Computed values

crystal, symmetry, system, method, remark, result, expt.
tetragonal Al6Ni4RhIr, I4mm, -, r2SCAN, -, ΔHf -0.8 eV per atom, -
monoclinic MoAl, C2/m, -, r2SCAN+SOC, -, mean atomic volume 15 Å^3/atom, -
monoclinic bismuth selenobromide (BiSeBr), P2_1/m, lattice parameters set to BiSeI values, rev-vdW-DF2, -, strong-absorption edge at α = 10 × 10⁴ cm⁻¹ 2.297 eV; reflectance R at λ = 589 nm 33.79 %; refractive index at 589 nm 3.766; extinction coefficient κ (λ = 589 nm) 0.193; refractive index at 193 nm 0.535; extinction coefficient κ (λ = 193 nm) 0.781, -
orthorhombic Ni2MnCo3Fe2, Cmmm, -, PBEsol, not the ground state, mean atomic volume 10 Å^3/atom, -
cubic beryllium telluride (BeTe), F-43m, "(111) biaxial strain, ε = -0.8%", HLE17, -, electron effective mass 0.41 m0, -
orthorhombic Cd2MgSbBi, Cmc2_1, -, PBEsol, -, mean atomic volume 25 Å^3/atom, -
monoclinic C4H2N4S4, C2/c, 3 GPa, r2SCAN+D3(BJ)-ATM, -, mean atomic volume 12 Å^3/atom, "C4H2N4S4 (C2/c) at ambient pressure: volume = 15.05 Å³/atom (291 K, diffraction)"
tetragonal PtCo2Fe, P4/mmm, -, RPA@PBEsol, doubtful: it includes the strain energy of another functional's geometry, ΔHf -0.1 eV per atom, -
orthorhombic Pt5Rh, Cmmm, -, HSE06, without LO-TO splitting, highest optical phonon frequency at Γ 202 1/cm, -
hexagonal InCo2, P6_3/mmc, -, HSE06, "doubtful: the run may have ended in a false, metastable or unconverged electronic or spin state", ΔHf 0.0 eV per atom, -
tetragonal Zn2FeMn, I4/mmm, 3 GPa, r2SCAN+rVV10, -, total magnetic moment per atom 1.4 Bohr magnetons per atom, -
Ti3Cu, Pm-3m, -1% biaxial strain in the (110) plane, LDA, -, calculated band gap 0.0 eV, -
AlGa3Te3Se, Cm, +0.5% biaxial strain in the (001) plane, HSE06+D3, -, lattice parameter a 6.948 Å; unit cell dimension b 4.016 Å; unit-cell parameter c 17.03 Å; mass density 4.878 g/cm³; ⟨dNN⟩ 2.541 Å; distance from gallium to the closest atom in its first coordination shell 2.443 Å, -
rhombohedral RuHf3C2N2, R-3m, -, PET-OMat-S (machine-learned potential), without LO-TO splitting, highest optical phonon frequency at Γ 650 1/cm, -
triclinic C24H12B2N4S4, P-1, 1.5 GPa, DD-r2SCANH, "doubtful: the k-mesh, or the interpolation on it, may be too coarse", calculated band gap 1.3 eV, -
tetragonal YKCs2Br6, I4/mmm, -, PBE0, -, calculated band gap 6.1 eV, -
tetragonal MnBaSb, P4/nmm, -, SevenNet-0 (machine-learned potential), not the ground state, bulk modulus 33 GPa, -
Y4Ir3Au, P4/mmm, +2% uniaxial strain along [100], PBEsol, -, mean atomic volume 20 Å^3/atom, -
chalcopyrite cadmium silicon phosphide, -, "-2.4% strain along [110], no Poisson relaxation", evGW0@PBEsol, -, calculated smallest valence-to-conduction band gap at the same k-point 1.875 eV, "unstrained CdSiP2 (chalcopyrite, I-42d): smallest direct gap = 2.75 eV (300 K, electroreflectance)"
trigonal ZrTi2Se5Te, P3m1, -, optPBE-vdW, -, mean atomic volume 25 Å^3/atom, -
Nb2Sn, P63/mmc, -, BEEF-vdW, -, density of states N(E) averaged over approximately EF ± 0.2 eV 0.974 states/eV per atom, -
orthorhombic copper vanadium selenide (Cu3VSe4), Imm2, -, BEEF-vdW, -, density of states N(E) averaged over approximately EF ± 0.4 eV 0.431 states/eV per atom, -
orthorhombic ZnAu2GeSe4, Pmn2_1, -, PBEsol, doubtful: the gap is so narrow that the bands may be inverted, mh* (harmonic average over directions) 0.558 m0, -
orthorhombic Cr6La6P17, Fmm2, -, PBE, -, mean atomic volume 20 Å^3/atom, -